Compound  Space group  System  Functional  Remark  Result  lab value
Cu2ZnHfSe4  #82  -  WC  -  conduction-band effective mass 0.51 m₀  -
InGaTe2  P-6m2  -  PBE0@PBE  -  calculated bandgap energy 1.4 eV  -
CoNiSi2  #31  [001]–[010] shear strain: +1.12%  SevenNet-l3i5 (machine-learned potential)  doubtful: it relaxed to a cell whose proportions differ from the given one's by over 8%  E(ε) − E(0) 0.288 meV/atom; shear stress 0.717 GPa  -
Zn2SeTe  #156  under 4 GPa  DFT-PBEsol  without LO-TO splitting  highest phonon wavenumber at q = 0 (without LO–TO splitting) 235 cm^-1  -
rhombohedral chromium tribromide  -  -0.5% strain applied along the [1-100] axis  rev-vdW-DF2  -  strain averaged over the two transverse directions 0.110 %  -
Pd3Fe  #221  lattice fixed to that of Ni3Fe  DFT-PBEsol  without LO-TO splitting  highest phonon wavenumber at q = 0 (without LO–TO splitting) 400 cm^-1  -
Co4TiGe  #187  -  LAK  -  electronic DOS in a window of about ±0.2 eV centered on the Fermi energy 0.780 states/eV per atom  -
Cu2FeSiTe4  #42  (001) plane strained biaxially by +0.8%  DFT-PBEsol  -  atomic volume 26 A^3/atom  -
chromium triiodide (CrI3)  -  free-standing 2D crystal  WC  -  calculated bandgap energy 1.3 eV  -
WPtPd  #44  -  PET-OMAD-S (machine-learned potential)  -  atomic volume 15 A^3/atom  -
layered hexagonal aluminum nitride  -  -  GW (G₀W₀@LDA)  -  calculated minimum vertical band gap 4.981 eV  AlN (F-43m): smallest direct gap = 5.93 eV (film, spectroscopic ellipsometry)
Ruddlesden-Popper Sr2ZrO4  I4/mmm  +1.6% biaxial strain in the (001) plane  DFT (r2SCAN)  -  hole conductivity effective mass (directional harmonic mean) 1.545 m₀; E(ε) − E(0) 5.888 meV/atom; average in-plane stress (σxx + σyy)/2 (tensile > 0) 3.884 GPa  -
NiCdZn2O4  Amm2  -  PET-OMat-S (machine-learned potential)  -  atomic volume 14 A^3/atom  -
KNbSe3  #160  -  MACE-MPA-0 (machine-learned potential)  -  atomic volume 28 A^3/atom  -
Na2HCl  #166  (0001) plane strained biaxially by -0.8%  DFT (r2SCAN)  -  E(ε) − E(0) 0.805 meV/atom; average in-plane stress (σxx + σyy)/2 (tensile > 0) -0.446 GPa  -
SiGe5N8  #6  -  DFT (LDA)  -  atomic volume 12 A^3/atom  -
GST124 (GeSb2Te4)  #166  (10-10) plane strained biaxially by +0.5%  DFT-PBEsol  doubtful  electronic DOS in a window of about ±0.2 eV centered on the Fermi energy 0.325 states/eV per atom  -
SnGe2Se3  #123  -  DFT (r2SCAN)  -  E_form -0.2 eV/atom  -
SnSi2C3  #156  -  r2SCAN+SOC  -  electronic DOS in a window of about ±0.2 eV centered on the Fermi energy 0.144 states/eV per atom  -
MgZnO2  #166  (0001) plane strained biaxially by -1.6%  revPBE  -  E(ε) − E(0) 5.509 meV/atom; average in-plane stress (σxx + σyy)/2 (tensile > 0) -5.542 GPa  -
AgBiF4  R-3m  -  PBE+D3  -  E_form -2.0 eV/atom  -
WMoSe4  -  free-standing 2D crystal  SCAN  -  electron affinity (EA) 3.9 eV  -
GeSn5N8  #216  +3% strain applied along the [001] axis  DFT (r2SCAN)  -  conduction-band effective mass 0.12 m₀  -
Ruddlesden-Popper Sr3Mo2O7  I4/mmm  +1% biaxial strain in the (001) plane  RPBE  -  atomic volume 14 A^3/atom  -
Au2In6Sn  P-3m1  P3m1 order with 33% unlike pairs  DFT-PBE  -  calculated bandgap energy 0.0 eV  -
LaSmCuO4  #107  -  MACE-MPA-0 (machine-learned potential)  -  G_VRH 56.04 GPa; modulus of elasticity (Hill average) 147.1 GPa; c11 236.1 GPa; c12 127.4 GPa; c13 69.70 GPa; c33 190.8 GPa  -
PZT 50/50 (Pb2ZrTiO6)  #25  (001) plane strained biaxially by -1.5%  rev-vdW-DF2  doubtful  conduction-band effective mass 1.09 m₀  -
KLaHf2O6  #25  -  SevenNet-0 (machine-learned potential)  -  G_VRH 72.26 GPa; modulus of elasticity (Hill average) 185.7 GPa; Poisson's ratio (Voigt–Reuss–Hill average) 0.285; longitudinal wave velocity of the polycrystalline aggregate 5.691 km s⁻¹; polycrystalline shear wave velocity 3.120 km s⁻¹; Debye temperature from elastic wave velocities 428.5 K  -
BaCr3Mn4O12  R-3  -  PBE+U  -  lattice constant a 10.63 angstrom; c 6.654 angstrom  -
Mg2HfSiO6  #146  -  RPBE  -  conduction-band effective mass 0.58 m₀  -
L12 HfRh3  -  under 5 GPa  PET-OMat-S (machine-learned potential)  -  min. optical phonon freq. at Γ (imag. as negative) 132.2 cm^-1  -
Al2B2N3As  P-6m2  -  r2SCAN+rVV10  -  atomic volume 16 A^3/atom  -